At the HISS level, chalcopyrite MgSb2Sn shows a computed widest DOS gap near the Fermi level E_F of 1.395 eV and a computed ε(lowest unoccupied) − ε(highest occupied) of 1.395 eV.
According to mTASK, KNaSrCaBr6 (R3) has a computed E_g of 8.00 eV.
At the SevenNet-0 (machine-learned potential) level, MnW4 (I4/m, tetragonal) shows a VRH shear modulus G of 43.20 GPa, a Hill-averaged Young's modulus of 123.6 GPa, an elastic tensor component C11 of 365.3 GPa, an elastic tensor component C12 of 273.2 GPa, an elastic tensor component C13 of 266.4 GPa and an elastic tensor component C33 of 327.4 GPa.
According to DFT-PBEsol, Ga2Mg5(001) (C2/c, monoclinic) (9.1 Å film) has a WF of 3.77 eV.
According to HISS, the (010) surface of K2CdO2 (Pbcn) (6.1 Å film) (remark: doubtful: the cells may differ in a second way, such as a distortion that only some of them made, so their differences needn't come from the stated change) has a computed minimum direct band gap of 2.073 eV.
According to N12-SX, GeMg2N4Sn (I-4, tetragonal) has a computed E_g of 3.25 eV.
At the hybrid DFT (HSE06) level, a neutral V(S) center (site 1 of 2) in ordered CdS0.5Se0.5 (P-1, triclinic) (36-atom cell, from the pure elements) (remark: doubtful: it includes the strain energy of another functional's geometry) shows an E_form of 2.42 eV.
At the MACE-MPA-0 (machine-learned potential) level, AuCo2Sn4 (R-3m, rhombohedral) (remark: without LO-TO splitting) shows a highest phonon wavenumber at q = 0 (without LO–TO splitting) of 204 cm^-1.
According to BEEF-vdW, Ge5C3 (I-42m) has an electron effective mass of 0.09 m_e.
According to hybrid DFT (HSE06), Mg2SSe2Zn(100) (Cmc21, orthorhombic) (6.2 Å film) has an EA of 2.90 eV.
According to hybrid DFT (HSE06), CoPt2(100) (I4/mmm, tetragonal) (6.7 Å film) (remark: doubtful) has a WF of 4.60 eV.
According to HSE12s, MgZn3Te4 (Amm2) has a computed widest DOS gap near the Fermi level E_F of 2.294 eV and a computed ε(lowest unoccupied) − ε(highest occupied) of 2.294 eV. As measured, MgZn3Te4 (alloy, F-43m) has a band gap of 2.4 eV (UV-vis-NIR transmittance).